Simulation summary

SnGe (space group P63/mmc) was studied in CHGNet 0.3.0 (machine-learned potential) (remark: doubtful: it relaxed to a cell whose proportions differ from the given one's by over 8%), where its atomic volume equals 29.9 Å³/atom.

Al4N2AsP (space group Cc, #9) was studied in r2SCAN meta-GGA, where its atomic volume equals 15.0 Å³/atom.

MgCd3O4 (space group Cmmm) was studied in DFT (PBEsol), where its atomic volume equals 12.1 Å³/atom.

Zn4As7P (space group P1, #1) was studied in r2SCAN meta-GGA, where its atomic volume equals 22.9 Å³/atom.

Ta2TiSi6 (space group C222, #21) was studied in r2SCAN meta-GGA, where its atomic volume equals 14.3 Å³/atom.

Within DFT (PBEsol), Bi3Ga4Sb (space group P-43m, #215) is found to have an atomic volume of 30.9 Å³/atom.

W2Re3Ta2 (space group Cm, #8) was studied in PET-OMAD-S (machine-learned potential), where its atomic volume equals 15.7 Å³/atom.

Within MACE-MPA-0 (machine-learned potential), In2Au3Pd3Ni (space group Cm, #8) is found to have an atomic volume of 16.8 Å³/atom.

In4IrCo3Fe4Ti4 (space group P-43m, #215) was studied in r2SCAN meta-GGA, where its atomic volume equals 13.9 Å³/atom.

Sc3CuAl2 (space group P4/mmm) was studied in DFT (PBEsol), where its atomic volume equals 18.2 Å³/atom.

Within EAM (force field), AlNiCuTi (space group F-43m, #216) is found to have an atomic volume of 14.2 Å³/atom.

MoNbHf2C4 (space group R3m, #160) was studied in MACE-MPA-0 (machine-learned potential), where its atomic volume equals 11.7 Å³/atom.

Within r2SCAN meta-GGA, Al4Ni3Ru (space group P4/mmm, #123) is found to have an atomic volume of 12.2 Å³/atom.

PbZr2Sr3O9 (space group P-3m1, #164) was studied in r2SCAN meta-GGA, where its atomic volume equals 14.6 Å³/atom.

Within MACE-MPA-0 (machine-learned potential), CuBa2Si2O7 (space group P-421m, #113) is found to have an atomic volume of 15.8 Å³/atom. In experiments on CuBa2Si2O7 (P-421m), the volume is 15.19 Å³/atom (diffraction).

Within WC, Bi2Mg4Ba4SbAsH4 (space group Pm, #6) is found to have an atomic volume of 24.6 Å³/atom.

AuRhMn2Sb2 (space group P-4m2, #115) was studied in DFT (PBEsol), where its atomic volume equals 19.5 Å³/atom.

Within PET-OMat-S (machine-learned potential), ZrTa5Mo6 (space group Immm) is found to have an atomic volume of 17.1 Å³/atom.

Within DFT (PBEsol), Cu2PtCo (space group P4mm, #99) is found to have an atomic volume of 12.2 Å³/atom.

Within r2SCAN meta-GGA, BeZn4Te5 (space group I-4) is found to have an atomic volume of 27.3 Å³/atom.

BiSb2GaTe6 (space group Cm, #8) was studied in rVV10, where its atomic volume equals 34.2 Å³/atom.

PuK2Cl6 (space group C2/m, #12) was studied in r2SCAN meta-GGA, where its atomic volume equals 30.3 Å³/atom. Experiment gives it a volume of 31.14 Å³/atom (diffraction).

TiNbGe2Si2 (space group C2) was studied in DFT (PBEsol), where its atomic volume equals 14.9 Å³/atom.

In2Ba3As2P2 (space group Cm, #8) was studied in DFT (PBEsol), where its atomic volume equals 29.4 Å³/atom.

Within HSE06 hybrid DFT, Mo2TiHf3C4N2 (space group C2, #5) is found to have an atomic volume of 11.1 Å³/atom.

Within DFT (PBEsol), Cs3BP2 (space group C2/c) is found to have an atomic volume of 35.3 Å³/atom. Measurements on it find a volume of 36.78 Å³/atom (diffraction).

Within r2SCAN meta-GGA, zinc-blende SnC (space group F-43m) is found to have an atomic volume of 16.1 Å³/atom.

InPt2Sc (space group P4/mmm, #123) was studied in DFT (PBEsol), where its atomic volume equals 17.3 Å³/atom.

Pb2Pt5Hf (space group I4/mmm, #139) was studied in DFT (PBEsol), where its atomic volume equals 18.0 Å³/atom.

CuGeAsSe (space group R3m, #160) was studied in r2SCAN meta-GGA, where its atomic volume equals 21.7 Å³/atom.

Within SevenNet-l3i5 (machine-learned potential), Mo6W5Ta (space group Immm, #71) is found to have an atomic volume of 16.2 Å³/atom.

Within HSE06 hybrid DFT, bismuth sulphide (space group R-3c, #167) is found to have an atomic volume of 27.9 Å³/atom. In experiments on Bi2S3 (Pnma), the volume is 24.91 Å³/atom (diffraction).